DFT (r2SCAN) gives CaFeOS (P2_1, no. 4) (-2.4% equibiaxial strain in (100)) a magnetization M of 0.00 μ_B/atom. DFT (r2SCAN) predicts that CaO (P6_3/mmc, no. 194) has a volume of 16.5 Å3/atom. Measurements on CaO (Fm-3m) find a volume of 13.95 Å³/atom (298 K, diffraction). DFT-LDA gives Na2HgTe (Fm-3m) a reciprocal of the direction-averaged inverse hole effective mass of 0.184 mₑ. DFT (PBEsol) predicts that BaCdOSe (P63mc) (+0.75% biaxial strain in the (0001) plane) has a strain energy per atom of 0.773 meV per atom and an average of the two in-plane principal stresses (tension taken as positive) of 0.710 GPa. DFT (r2SCAN) predicts that GeO6Sr2Ti (Fm-3m, no. 225) has an enthalpy of formation of -2.98 eV atom⁻¹. hybrid DFT (HSE06) predicts that Ag2AlCaS4 (I-42m, no. 121) has a calculated Eg of 0.00 eV. hybrid DFT (HSE06) gives C2Mo4SiZn (P-6m2, no. 187) (remark: doubtful: the average over energy may be far from the value at the Fermi level itself, and can even change the other way) a DOS near EF (about ±0.2 eV) of 0.368 states/eV per atom. hybrid DFT (HSE06) predicts that Al3Ge3Nb2Ni4 (I4/mmm, no. 139) (P = 10 GPa) has a calculated Eg of 0.00 eV. SCAN gives Co2ScSi2 (I4/mmm, no. 139) a volume of 13.2 Å3/atom. DFT (PBEsol) gives cubic perovskite BaMoO3 (uniaxial strain ∥ [001]: -0.5%) (remark: without LO-TO splitting) a highest-frequency Γ mode without LO–TO splitting of 573 cm^-1. hybrid DFT (HSE06) predicts that HgMgO2 (R-3m, no. 166) has an enthalpy of formation of -1.53 eV atom⁻¹. DFT (r2SCAN) gives TlPbGaF6 (P3) a calculated Eg of 4.75 eV. mBEEF gives Ga3AlPSb3 (Cm) (+1% biaxial strain in the (010) plane) a calculated direct gap Eg,dir of 0.330 eV. DFT-LDA gives Cl4Po3Te (Cm, no. 8) (remark: doubtful: it relaxed to a cell whose proportions differ from the given one's by over 8%) a volume of 27.7 Å3/atom. PET-OMat-S (machine-learned potential) gives CuIr2Mg3 (Cmmm, no. 65) a volume of 15.2 Å3/atom. DFT-LDA predicts that S3Zr (P2_1/m, no. 11) (uniaxial strain ∥ [010]: +1.5%) has a volume of 19.6 Å3/atom.